First-principles data

Crystal	Space group	Case	Theory	Remark	Result	measured
InGaN2	P-3m1	on the lattice of InAlN2	r²SCAN	-	electron effective mass 0.12 electron masses	-
TiCoBi	F$\bar{4}$3m, No. 216	-	DFT-LDA	-	elastic constant C44 51.99 GPa; Poisson's ratio (Hill average) 0.313; longitudinal speed of sound in a polycrystal 4.796 km/s; transverse speed of sound in a polycrystal 2.502 km/s; elastic Debye temperature 324.1 K	-
Zr$_3$Pt$_4$P$_4$	I$\bar{4}$2m, No. 121	-	r2SCAN+D3(BJ)	-	hole mass (harmonic mean over directions) 0.282 m_e	-
LuMn6Se8	Fm-3m	-	HSE	not the ground state	density of states within about 0.4 eV of the Fermi level 0.134 states/eV per atom; spin polarisation near the Fermi level 86.80 %; largest spin moment on one atom 4.456 μB	-
RhNiAgIn3	Amm2	+2% biaxial strain in the (001) plane	GGA-PBEsol	-	density of states within about 0.2 eV of the Fermi level 0.444 states/eV per atom; mean in-plane stress, positive in tension 3.408 GPa	-
TaMn2B	Cmcm	-	r²SCAN	-	density of states within about 0.4 eV of the Fermi level 0.699 states/eV per atom; shear modulus (Hill average) 191.3 GPa; Young's modulus (Hill average) 472.8 GPa; Poisson's ratio (Hill average) 0.235; longitudinal speed of sound in a polycrystal 6.925 km/s; transverse speed of sound in a polycrystal 4.074 km/s	-
PbSnS$_2$	Amm2, No. 38	biaxial ε$_∥$ = +0.5%, (001) plane	MS0	-	electron effective mass 0.22 electron masses	-
Mg2Cd2S2SeTe	Amm2	-	DFT-LDA	-	calculated smallest direct gap 0.934 eV	-
MoAl$_5$	P321, No. 150	-	HSE	-	density of states within about 0.4 eV of the Fermi level 0.183 states/eV per atom	-
ScPt$_5$In$_2$	I4/mmm, No. 139	-	GGA-PBEsol	-	density of states within about 0.2 eV of the Fermi level 0.302 states/eV per atom	-
SOI$_2$	P2$_1$/c, No. 14	at a pressure of 1 GPa	rev-vdW-DF2	-	hole mass (harmonic mean over directions) 0.769 m_e	-
Ba$_2$CuP$_2$	Cmc2$_1$, No. 36	-	r²SCAN	-	density of states within about 0.2 eV of the Fermi level 0.595 states/eV per atom	-
tetrabasic lead sulfate (Pb$_5$SO$_8$)	-	biaxial ε$_∥$ = -1%, (001) plane	GGA-PBEsol	without LO-TO splitting	highest zone-center phonon 1067 cm⁻¹	-
CuRuFeAl	F$\bar{4}$3m, No. 216	-	DFT-LDA	-	volume 12.0 Å³ per atom	-
β-molybdenum disilicide	-	-	DFT-LDA	-	volume 13.0 Å³ per atom	MoSi2 (I4/mmm): volume 13.42 Å³/atom (diffraction)
AuCu3-type PuAl$_3$	-	-	WC	-	magnetic moment 0.00 μB per atom	-
ordered InP$_{0.25}$Sb$_{0.75}$	R3m, No. 160	-0.75% [0001] uniaxial strain	r²SCAN	-	volume 32.6 Å³ per atom	-
AuAg$_2$Sn$_4$	C2/m, No. 12	-	HSE	-	volume 23.5 Å³ per atom	-
ditungsten trinitride	P6$_3$/mmc, No. 194	+3.6% [0001] uniaxial strain	HSE06+D3(BJ)	-	density of states within about 0.2 eV of the Fermi level 0.276 states/eV per atom; energy relative to the unstrained cell 5.255 meV/atom; uniaxial stress, positive in tension 3.619 GPa	-
Ca$_5$Bi$_2$OSe	P4/mmm, No. 123	-	MACE-MPA-0 (machine-learned potential)	-	shear modulus (Hill average) 29.97 GPa; Young's modulus (Hill average) 71.73 GPa; elastic constant C11 80.86 GPa; elastic constant C12 16.50 GPa; elastic constant C13 19.97 GPa; elastic constant C33 80.37 GPa	-
Pb$_4$Sn$_2$Se$_5$Te	P3m1, No. 156	-	HSE	-	calculated smallest direct gap 0.338 eV	-
V$_4$Al	Fmmm, No. 69	keeping the Nb$_4$Al lattice	vdW-DF2	-	density of states within about 0.2 eV of the Fermi level 1.782 states/eV per atom	-
CdH2F4	Fddd	-	GLLB-SC	-	calculated band gap 8.52 eV	-
CoPt$_2$	I4/mmm, No. 139	biaxial ε$_∥$ = +1%, (001) plane	DFT-LDA	-	magnetic moment 0.84 μB per atom	-